Task: estimate the PET-OMat-S (machine-learned potential) result for W3TaSi8 in #71.
Answer: bulk modulus 205 GPa

Q: What does DFT-PBEsol give for Pt2NBr in P-4m2?
A: The bulk modulus is 138 GPa.

Task: estimate the PET-OMat-S (machine-learned potential) result for MoZrHf2N4 in #156.
Answer: bulk modulus 241 GPa

Q: What does PET-OMat-S (machine-learned potential) give for AlIn6Sb5As2 in #160?
A: The bulk modulus is 41 GPa.

Task: estimate the SevenNet-0 (machine-learned potential) result for Cu10ScSr in #191.
Answer: bulk modulus 103 GPa

Q: What does GFN1-xTB (tight binding) give for silver(I) chloride in #186?
A: The bulk modulus is 41 GPa.
Experimentally, AgCl (Fm-3m) has a bulk modulus of 44 GPa (adiabatic).

Task: estimate the MACE-MPA-0 (machine-learned potential) result for AlGaInN3 in #8.
Answer: bulk modulus 161 GPa

Q: What does SevenNet-l3i5 (machine-learned potential) give for Ru3TiO8 in #10?
A: The bulk modulus is 234 GPa.

Q: What does PET-OMat-S (machine-learned potential) give for V2ZrHfO8 in #6?
A: The bulk modulus is 65 GPa.

Task: estimate the PBE+D3(BJ) result for Pb3Sr in #221.
Answer: bulk modulus 38 GPa

Q: What does DFT (LDA) give for HfSSe in #156?
A: The bulk modulus is 44 GPa.

Task: estimate the PET-MAD-S 1.6 (machine-learned potential) result for Al2InSc2N5 in #166.
Answer: bulk modulus 221 GPa

Q: What does DFT-PBE give for SrScGeH in P-6m2?
A: The bulk modulus is 49 GPa.

Q: What does PET-OMat-S+D3(BJ) (machine-learned potential) give for zinc-blende gallium(III) antimonide?
A: The bulk modulus is 49 GPa.
In experiments on GaSb (F-43m), the bulk modulus is 57 GPa.

Q: What does MACE-MPA-0 (machine-learned potential) give for Hf5CAs4 in #166?
A: The bulk modulus is 146 GPa.

Q: What does DFT-r2SCAN give for NbPt3 in Pm-3m?
A: The bulk modulus is 269 GPa.

Q: What does DFT (LDA) give for α-zirconium monosilicide in #62?
A: The bulk modulus is 159 GPa.

Q: What does MACE-MPA-0 (machine-learned potential) give for BaSrRuTiO6 in F-43m?
A: The bulk modulus is 170 GPa.

Q: What does SCC-DFTB (tight binding) give for open-framework elemental silicon (Si24)?
A: The bulk modulus is 85 GPa.
Measurements on Si (Cmcm) find a bulk modulus of 91 GPa (powder, synchrotron X-ray diffraction in a diamond anvil cell).

Q: What does DFT-PBEsol give for ordered Zr0.5Hf0.5N in #123?
A: The bulk modulus is 281 GPa.

Task: estimate the PET-OMat-S (machine-learned potential) result for Co2PdPtGe4 in #6.
Answer: bulk modulus 140 GPa

Q: What does DFT-PBE give for fcc indium metal?
A: The bulk modulus is 35 GPa.
In the lab, In (tetragonal, I4/mmm) shows a bulk modulus of 41.1 GPa (298 K).

Task: estimate the DFT-PBE result for B2 IrAl in Pm-3m.
Answer: bulk modulus 232 GPa

Q: What does DFT-PBE give for TlAlSSe in P4/mmm?
A: The bulk modulus is 52 GPa.